Al4In2NP5 in Cm, monoclinic | r²SCAN | electron effective mass m* 0.18 m₀
ZrHf2SiO8 in R3m, rhombohedral | GGA-PBE | electron effective mass m* 1.32 m₀
CuSbTe2 in Pnma | LDA+U | electron effective mass m* 0.32 m₀
ZnMg5O6 in C2/m, monoclinic, (001)-plane biaxial strain: +1.2% | PBE+D3 | electron effective mass m* 0.32 m₀
ScLaO3 in R-3c, rhombohedral, pressurized to 6 GPa | GGA-PBE | electron effective mass m* 1.09 m₀
AlCrO2Cl2 in Pmm2, orthorhombic, -1.5% [010] uniaxial strain | rev-vdW-DF2 (remark: doubtful) | electron effective mass m* 1.86 m₀
rutile GeO2 in P4_2/mnm, tetragonal | LDA | electron effective mass m* 0.26 m₀
Ti2CaPbO6 in I-42m, tetragonal | SCAN (remark: doubtful) | electron effective mass m* 0.88 m₀
MgO | revPBE+D3(BJ) | electron effective mass m* 0.36 m₀
NbTaLi2S6 in R3, rhombohedral | GGA-PBEsol | electron effective mass m* 0.84 m₀
AlGaN2 in P3m1, trigonal, +2% strain along [0001], no Poisson relaxation | PBE+D3(BJ) | electron effective mass m* 0.23 m₀
Nb2SrLi2O7 in I4/mmm, tetragonal, (001) plane strained biaxially by +2%, remaining dimensions unchanged | GGA-PBE | electron effective mass m* 0.44 m₀
Ge3SiO8 in C2/m, monoclinic, -1% [001] uniaxial strain | r²SCAN | electron effective mass m* 0.31 m₀
Sr2BiTaO6 in R-3 | LDA (remark: doubtful) | electron effective mass m* 0.82 m₀
HfGeSi2O8 in Pmmm, orthorhombic, pressurized to 20 GPa | GGA-PBEsol | electron effective mass m* 0.53 m₀
Cr4BiLiO8 in I-4m2, tetragonal, +3.6% [100] uniaxial strain | PW91 | electron effective mass m* 0.77 m₀
MnO2 in P42nm, +1% uniaxial strain along [110] | r²SCAN | electron effective mass m* 1.29 m₀
2H-WS2 in P6_3/mmc, hexagonal, -2.25% [11-20] uniaxial strain | GFN1-xTB (tight binding) (remark: doubtful: it relaxed to a cell whose proportions differ from the given one's by over 8%) | electron effective mass m* 0.82 m₀
HgNa4As2 in R-3m, rhombohedral | r²SCAN | electron effective mass m* 0.20 m₀
KLiSO in P3m1 | GGA-PBE | electron effective mass m* 0.84 m₀
CuK5Se3 in P-62m, hexagonal | GGA-PBEsol | electron effective mass m* 0.24 m₀
MgGeZn4O6 in P3m1, trigonal | GGA-PBE | electron effective mass m* 0.23 m₀
AlIn3Ga2N6 in Amm2, orthorhombic, keeping the Sc2In3AlN6 lattice | r²SCAN | electron effective mass m* 0.24 m₀
Ti2SnSrO6 in Amm2, orthorhombic | SCAN | electron effective mass m* 0.90 m₀
wurtzite InP in P63mc | GGA-PBE | electron effective mass m* 0.04 m₀; vs experiment: InP (P63mc): electron mass = 0.078 m_e (nanostructure, along c, magneto-photoluminescence up to 29 T)
BeZn3S4 in P3m1 | GGA-PBE | electron effective mass m* 0.21 m₀
Al3PAsSb in P3m1, trigonal | WC (remark: doubtful) | electron effective mass m* 0.34 m₀
spinel WNa2O4, (001)-plane biaxial strain: +2.4% | LDA | electron effective mass m* 0.56 m₀
Na2SiO3 in Cmc2_1, orthorhombic, (010)-plane biaxial strain: +2% | WC | electron effective mass m* 0.47 m₀
Ge2Y2Te5 in P-3m1, trigonal, -1.5% [1-100] uniaxial strain | GLLB-SC | electron effective mass m* 0.45 m₀
VAsO5 in P-1, triclinic, (001)-plane biaxial strain: +2% | vdW-DF2 | electron effective mass m* 3.37 m₀
InGaLa2O6 in R-3, rhombohedral | GGA-PBE (remark: doubtful) | electron effective mass m* 0.49 m₀